crystal, symmetry, method, atomic volume [A^3/atom], experiment
AlB2-type TaB2, P6/mmm, MS2, 9.0, volume = 8.98 Å³/atom (diffraction)
tetragonal triuranium silicide, -, revPBE, 19.5, volume = 19.77 Å³/atom (diffraction)
hexagonal niobium diboride, -, revPBE+D3, 8.9, -
β-triniobium octabromide, -, r²SCAN+D4, 26.3, volume = 25.64 Å³/atom (diffraction)
villiaumite (sodium fluoride), -, optB86b-vdW, 12.6, "volume = 12.44 Å³/atom (303 K, diffraction)"
potassium bismuth selenide (KBiSe2), No. 166, BEEF-vdW, 32.0, "volume = 30.22 Å³/atom (298 K, diffraction)"
FeSi-type PtAl, -, LDA, 14.1, -
B33 ZrPd, -, rev-vdW-DF2, 18.9, -
KF, Fm-3m, optB88-vdW, 18.8, volume = 19.11 Å³/atom (diffraction)
HoCoO3, Pnma, HSE06, 10.0, volume = 10.27 Å³/atom (diffraction)
L10 NbIr, -, LAK, 16.3, volume = 15.66 Å³/atom (diffraction)
Li, Im-3m, B3LYP, 20.1, "volume = 21.61 Å³/atom (293 K, diffraction)"
lanthanum osmium antimonide (LaOs4Sb12), No. 204, AM05, 23.6, -
rock salt lead selenide, No. 225, MS2, 28.6, "volume = 28.67 Å³/atom (298 K, diffraction)"
cobalt monoboride, No. 62, BEEF-vdW, 7.8, volume = 7.86 Å³/atom (diffraction)
tricalcium tungstate, No. 14, GGA-PBE, 13.2, volume = 12.91 Å³/atom (diffraction)
PtHg2, P4/mmm, r²SCANh, 22.1, volume = 21.33 Å³/atom (diffraction)
Mn5Si3-type Zr5Si3, P63/mcm, HSEsol, 18.7, volume = 18.71 Å³/atom (diffraction)
europium hexaboride, No. 221, LAK, 10.4, volume = 10.51 Å³/atom (diffraction)
L12 FeNi3, No. 221, MS2, 10.7, volume = 11.14 Å³/atom (diffraction)
indium(III) bromide, No. 12, revPBE+D3, 30.9, volume = 30.33 Å³/atom (diffraction)
Sr2CuO2Br2, No. 139, r²SCAN+D4, 19.8, volume = 19.50 Å³/atom (diffraction)
rock salt vanadium nitride, No. 225, MS2, 8.9, volume = 8.79 Å³/atom (diffraction)
AlB2-type chromium diboride, -, PBE+D3, 7.5, volume = 7.82 Å³/atom (diffraction)